Calculated properties

Q: What does LDA give for CH7N7O4 (Pc, No. 7)?
A: The mean atomic volume is 8.3 Å3/atom.
When it is measured, the volume is 9.59 Å³/atom (293 K, diffraction).

Q: What does PET-MAD-S 1.6 (machine-learned potential) give for Cd2LaRh (Cmcm)?
A: The mean atomic volume is 22.5 Å3/atom.

Task: estimate the PET-OMat-S (machine-learned potential) result for Cs2CaMn2Te4 (C2/m) (+2.4% biaxial strain in the (010) plane).
Answer: mean atomic volume 39.4 Å3/atom

Task: estimate the HSE06 result for Cs4AuH3 (Pmm2, No. 25).
Answer: mean atomic volume 38.5 Å3/atom

Q: What does PBEsol give for CoAgAl5 (R3m, No. 160)?
A: The mean atomic volume is 15.0 Å3/atom.

Q: What does OFR2 give for Nb2Ni3Si4 (P-3m1, No. 164)?
A: The mean atomic volume is 14.2 Å3/atom.

Task: estimate the MACE-MPA-0 (machine-learned potential) result for Zn4HgS4Te (Cm).
Answer: mean atomic volume 22.8 Å3/atom

Q: What does r2SCAN give for InAlN2 (P3m1, No. 156)?
A: The mean atomic volume is 12.9 Å3/atom.

Task: estimate the PET-OMat-S+D3(BJ) (machine-learned potential) result for orthorhombic MoF6 (-0.75% uniaxial strain along [001]).
Answer: mean atomic volume 14.8 Å3/atom
Measurements on unstrained MoF6 (Pnma) find a volume of 14.21 Å³/atom (diffraction).

Task: estimate the PBEsol result for Au2CuIn2 (C2/m, No. 12).
Answer: mean atomic volume 18.1 Å3/atom

Task: estimate the r2SCAN result for ZnCdTe2 (P-4m2, No. 115) (+1.5% uniaxial strain along [110]).
Answer: mean atomic volume 31.9 Å3/atom

Task: estimate the SevenNet-l3i5 (machine-learned potential) result for MoRh5 (Cmmm, No. 65).
Answer: mean atomic volume 14.5 Å3/atom